{"compound": "chalcopyrite AgGaSe2", "experiment": "volume = 24.26 Å³/atom (diffraction)", "method": "DFT-PBEsol", "volume [Å³ per atom]": 24.3}
{"compound": "B2 AuLu", "space_group": "Pm-3m", "method": "PET-OMAD-S (machine-learned potential)", "remark": "without LO-TO splitting", "highest zone-center phonon [cm⁻¹]": 80}
{"compound": "rhombohedral ordered In0.5Al0.5P", "space_group": "R-3m", "method": "DFT-PBE", "density of states within about 0.2 eV of the Fermi level [states/eV per atom]": 0.505, "mean Fermi velocity [10⁵ m/s]": 5.624}
{"compound": "Hf", "space_group": "Im-3m", "method": "DFT-PBE", "density of states within about 0.2 eV of the Fermi level [states/eV per atom]": 1.754, "mean Fermi velocity [10⁵ m/s]": 4.176}